CrVTe₂I (Pnma, orthorhombic) was studied in r2SCAN+rVV10, where its net spin moment equals 1.2 μ_B/atom. Within r2SCAN+U, RuVO5 (Cc) is found to have a largest atom-resolved magnetic moment of 1.00 Bohr magnetons, a magnetisation μ_0M of 0.00 T and an energy by which FM order is favored over the best competing order of -144 meV per magnetic atom. Within r2SCAN+rVV10, magnesium peroxide (Pnnm, orthorhombic) is found to have a mean atomic volume of 10 Å³ per atom. Within r2SCAN+rVV10, KSnON (P3m1, trigonal) is found to have a mean atomic volume of 17 Å³ per atom. Within DFT (r2SCAN), Cr3IrO6F2 (Cmmm) is found to have a net spin moment of 0.6 μ_B/atom. Within DFT-PBE, Ti₃Bi (Pm3̄n, cubic) is found to have a formation energy of -0.1 eV atom⁻¹. Cs₂RbI₃ (P6₃/mcm, hexagonal) was studied in HSEsol, where its net spin moment equals 0.0 μ_B/atom. lithium tetrafluoroaurate (C2/c, monoclinic) was studied in DFT (r2SCAN), where its calculated energy band gap equals 2.7 eV. Rb3As7 (P1) was studied in r2SCAN+rVV10, where its mean atomic volume equals 35 Å³ per atom. In experiments on Rb3As7 (P21/c), the volume is 33.38 Å³/atom (diffraction). Ho₆IrAu₂ (P6̄2m, hexagonal) was studied in PBEsol, harmonic, where its softest optical mode frequency at q = 0 in GGA-PBEsol (negative if unstable) equals 43 1/cm, its PBEsol maximum zone-center phonon frequency without the nonanalytic term equals 153 1/cm, its lowest phonon frequency at cell-doubling q-points (PBEsol, negative if imaginary) equals 5 1/cm and its maximum phonon frequency (PBEsol) equals 153 1/cm. Sr₂Cu₃As₄ (P4̄m2, tetragonal) was studied in DFT (r2SCAN), where its formation energy equals -0.7 eV atom⁻¹. corundum-type indium sulfide was studied in the RPA on formation and cohesion (on PBEsol's orbitals), where its RPA atomization energy per atom equals 3.24 eV atom⁻¹. Measurements on In2S3 (I41/amd) find a cohesive energy of 3.45 eV per atom (heats of formation). Pd₃Pb₂S₂ (C2/c, monoclinic) was studied in DFT (r2SCAN), where its calculated energy band gap equals 0.0 eV. orthorhombic Sb2Se3 (Pnma) was studied in DFT-PBE, where its density equals 5.33 g/cm3, its ΔE vs. competing phases equals -43 meV atom⁻¹ and its energy of cohesion equals 2.91 eV atom⁻¹. When Sb2Se3 (Pnma) is measured, the density is 5.81 g/cm³ (300 K) and the cohesive energy is 2.82 eV per atom (heats of formation). Within r2SCAN+rVV10, Cs₂KAu₃Bi₂ (R3̄m, rhombohedral) is found to have a bulk modulus B of 20 GPa. Within DFT (r2SCAN), Cs₂MgI₂Br₂ (I4/mmm, tetragonal) is found to have a formation energy of -1.8 eV atom⁻¹.